At the PBEsol level, CaMg9Co2 (space group #191) (-0.8% axial strain in the [1-100] direction) shows a lattice constant a of 8.738 Å, a lattice constant c of 3.969 Å, a density of 2.371 g/cm³, a mean distance to the nearest neighbour of 2.711 Å, a shortest distance from Mg to its first shell of neighbours of 2.525 Å and a longest distance from Mg to its first shell of neighbours of 3.254 Å. According to PBE, SnGe (space group #166) (+2.25% axial strain in the [11-20] direction) has a lattice constant a of 4.393 Å, a lattice constant c of 21.42 Å, a density of 5.249 g/cm³, a mean distance to the nearest neighbour of 2.597 Å, a shortest distance from Ge to its first shell of neighbours of 2.503 Å and a longest distance from Ge to its first shell of neighbours of 2.708 Å. According to PBEsol, a sheet of WMoS4 has a lattice constant a of 3.144 Å, a lattice constant b of 5.445 Å, a mean distance to the nearest neighbour of 2.394 Å, a height between the outermost atoms of 3.127 Å, a shortest distance from Mo to its first shell of neighbours of 2.394 Å and a longest distance from Mo to its first shell of neighbours of 2.399 Å. According to PBE+U, Cs2NaGdF6 (space group Fm-3m) has a lattice constant a of 9.267 Å. Experimentally, it has a = 9.125 Å (single crystal, 293 K, single-crystal X-ray diffraction). At the PBEsol level, PtCu3Al4 (space group #123) (+1.5% biaxial strain parallel to (001)) shows a lattice constant a of 3.139 Å, a lattice constant c of 11.06 Å, a density of 7.523 g/cm³, a mean distance to the nearest neighbour of 2.605 Å, a shortest distance from Pt to its first shell of neighbours of 2.640 Å and a longest distance from Pt to its first shell of neighbours of 3.139 Å. At the rev-vdW-DF2 level, NiZnN2Cl2 (space group #38) (P = 2 GPa) shows a lattice constant a of 3.406 Å, a lattice constant b of 3.265 Å, a lattice constant c of 15.72 Å, a density of 4.235 g/cm³, a mean distance to the nearest neighbour of 1.984 Å and a shortest distance from Cl to its first shell of neighbours of 1.972 Å. According to PBE, RuNiAl3 (space group I4mm) (at 2.5 GPa) has a lattice constant a of 3.073 Å, a lattice constant c of 13.97 Å, a density of 6.060 g/cm³, a mean distance to the nearest neighbour of 2.524 Å, a shortest distance from Ni to its first shell of neighbours of 2.484 Å and a longest distance from Ni to its first shell of neighbours of 3.073 Å. According to PBEsol, Ag5In3Sb4 (space group #25) has a lattice constant a of 4.118 Å, a lattice constant b of 4.139 Å, a lattice constant c of 16.00 Å, a density of 8.347 g/cm³, a mean distance to the nearest neighbour of 2.944 Å and a shortest distance from Ag to its first shell of neighbours of 2.877 Å. According to PBEsol, TlBiGe2N4 (space group I-4) has a lattice constant a of 5.462 Å, a lattice constant c of 7.901 Å, a density of 8.661 g/cm³ and a mean distance to the nearest neighbour of 2.035 Å. At the PBE+U level, CoSnAs6O18 (space group #1) shows a lattice constant a of 6.944 Å, a lattice constant b of 7.110 Å and a lattice constant c of 10.16 Å. At the PBE level, Hf4PdCd (space group #12) (-3% axial strain in the [010] direction) shows a lattice constant a of 12.50 Å, a lattice constant b of 3.146 Å, a lattice constant c of 6.495 Å, a density of 12.55 g/cm³, a mean distance to the nearest neighbour of 2.981 Å and a shortest distance from Cd to its first shell of neighbours of 3.029 Å. At the r²SCAN level, Sn3Ge2Si (space group Cm) shows a lattice constant a of 14.23 Å, a lattice constant b of 4.291 Å, a lattice constant c of 6.097 Å, a density of 5.212 g/cm³, a mean distance to the nearest neighbour of 2.537 Å and a β of the conventional cell of 115.0 °. According to PBE, Zr2Co3Pd3 (space group P63/mmc) has a lattice constant a of 5.529 Å and a lattice constant c of 8.979 Å. According to PBE, ZrTiN (space group #65) (+1% axial strain in the [010] direction) has a lattice constant a of 7.014 Å, a lattice constant b of 7.749 Å, a lattice constant c of 3.167 Å, a density of 5.907 g/cm³, a mean distance to the nearest neighbour of 2.159 Å and a shortest distance from N to its first shell of neighbours of 2.107 Å. At the PBE level, Cd2ZnTe3 (space group I-4m2) (-1% biaxial strain in the (001) plane) shows a lattice constant a of 4.512 Å, a lattice constant c of 19.65 Å, a density of 5.589 g/cm³, a mean distance to the nearest neighbour of 2.764 Å, a shortest distance from Zn to its first shell of neighbours of 2.695 Å and a longest distance from Zn to its first shell of neighbours of 2.695 Å. According to PBE, Ga3AlP3As (space group #38) has a lattice constant a of 3.935 Å, a lattice constant b of 7.870 Å, a lattice constant c of 11.12 Å, a density of 3.895 g/cm³, a mean distance to the nearest neighbour of 2.393 Å and a shortest distance from P to its first shell of neighbours of 2.374 Å. At the PBE level, LaTiTaO6 (space group #33) shows a lattice constant a of 11.10 Å, a lattice constant b of 5.475 Å, a lattice constant c of 7.601 Å, a density of 6.668 g/cm³, a mean distance to the nearest neighbour of 1.986 Å and a shortest distance from O to its first shell of neighbours of 1.863 Å. According to PBE+U, Ni5ReO8 (space group #8) has a lattice constant a of 10.30 Å, a lattice constant b of 6.053 Å, a lattice constant c of 6.099 Å and a β of the conventional cell of 125.2 °. According to PBE, Ho2Pt7NiSi (space group #38) has a lattice constant a of 4.227 Å, a lattice constant b of 17.23 Å and a lattice constant c of 5.418 Å. At the PBEsol level, Mg3SeTe2 (space group #44) (-1.5% axial strain in the [100] direction) shows a lattice constant a of 4.374 Å, a lattice constant b of 13.32 Å, a lattice constant c of 6.312 Å, a density of 3.677 g/cm³, a mean distance to the nearest neighbour of 2.644 Å and a shortest distance from Mg to its first shell of neighbours of 2.576 Å. At the r²SCAN level, CdZnSe2 (space group #115) (+2% biaxial strain parallel to (001)) shows a lattice constant a of 4.229 Å, a lattice constant c of 5.813 Å, a density of 5.362 g/cm³, a mean distance to the nearest neighbour of 2.528 Å, a shortest distance from Zn to its first shell of neighbours of 2.488 Å and a longest distance from Zn to its first shell of neighbours of 2.488 Å. According to PBEsol, Ga3AlN4 (space group Cm) (-2.4% uniaxial strain along [001]) has a lattice constant a of 11.62 Å, a lattice constant b of 3.191 Å, a lattice constant c of 5.345 Å, a density of 5.513 g/cm³, a mean distance to the nearest neighbour of 1.910 Å and a shortest distance from N to its first shell of neighbours of 1.882 Å. According to PBEsol, YCuOS (space group #25) (+0.8% biaxial strain parallel to (001)) has a lattice constant a of 3.849 Å, a lattice constant b of 4.267 Å, a lattice constant c of 4.069 Å, a density of 4.982 g/cm³, a mean distance to the nearest neighbour of 2.169 Å and a shortest distance from S to its first shell of neighbours of 2.336 Å. At the PBEsol level, MgCd2ZnS4 (space group #156) (+0.5% biaxial strain parallel to (0001)) shows a lattice constant a of 4.019 Å, a lattice constant c of 13.11 Å, a density of 4.009 g/cm³, a mean distance to the nearest neighbour of 2.423 Å, a shortest distance from S to its first shell of neighbours of 2.321 Å and a longest distance from S to its first shell of neighbours of 2.523 Å. According to PBE, PbGe7 (space group P3m1) (+2% uniaxial strain along [0001]) has a lattice constant a of 4.153 Å, a lattice constant c of 14.13 Å, a density of 5.629 g/cm³, a mean distance to the nearest neighbour of 2.552 Å, a shortest distance from Pb to its first shell of neighbours of 2.688 Å and a longest distance from Pb to its first shell of neighbours of 2.796 Å. At the PBE level, La2Ir2Ga3Sb3 (space group #8) (+2% biaxial strain parallel to (001)) shows a lattice constant a of 11.87 Å, a lattice constant b of 4.737 Å, a lattice constant c of 9.259 Å, a density of 8.645 g/cm³, a mean distance to the nearest neighbour of 2.673 Å and a shortest distance from Ir to its first shell of neighbours of 2.448 Å. According to PBEsol, MoNbN2 (space group #187) has a lattice constant a of 2.932 Å, a lattice constant c of 5.445 Å, a density of 8.880 g/cm³, a mean distance to the nearest neighbour of 2.165 Å, a shortest distance from N to its first shell of neighbours of 2.157 Å and a longest distance from N to its first shell of neighbours of 2.188 Å. According to PBE, Hg3SSeTe (space group #156) (-0.8% biaxial strain parallel to (0001)) has a lattice constant a of 4.426 Å, a lattice constant c of 11.02 Å, a density of 7.462 g/cm³, a mean distance to the nearest neighbour of 2.676 Å, a shortest distance from Te to its first shell of neighbours of 2.818 Å and a longest distance from Te to its first shell of neighbours of 2.855 Å. At the PBE level, Sc3In2N5 (space group #166) (-1.5% biaxial strain parallel to (0001)) shows a lattice constant a of 3.215 Å, a lattice constant c of 39.63 Å, a density of 6.103 g/cm³, a mean distance to the nearest neighbour of 2.259 Å, a shortest distance from Sc to its first shell of neighbours of 2.238 Å and a longest distance from Sc to its first shell of neighbours of 2.269 Å. At the PBE level, a two-dimensional structure of MoSSe shows a lattice constant a of 3.252 Å, a mean distance to the nearest neighbour of 2.459 Å and a height between the outermost atoms of 3.233 Å. At the PBEsol level, Co3GeSnS2 (space group #166) (-1.5% biaxial strain parallel to (0001)) shows a lattice constant a of 5.038 Å, a lattice constant c of 13.12 Å, a density of 7.467 g/cm³, a mean distance to the nearest neighbour of 2.266 Å, a shortest distance from Co to its first shell of neighbours of 2.143 Å and a longest distance from Co to its first shell of neighbours of 2.143 Å. At the PBEsol level, TiTa2NbC4 (space group #8) (+3% biaxial strain parallel to (010)) shows a lattice constant a of 10.66 Å, a lattice constant b of 3.071 Å, a lattice constant c of 5.563 Å, a density of 10.20 g/cm³, a mean distance to the nearest neighbour of 2.213 Å and a shortest distance from Ti to its first shell of neighbours of 2.203 Å.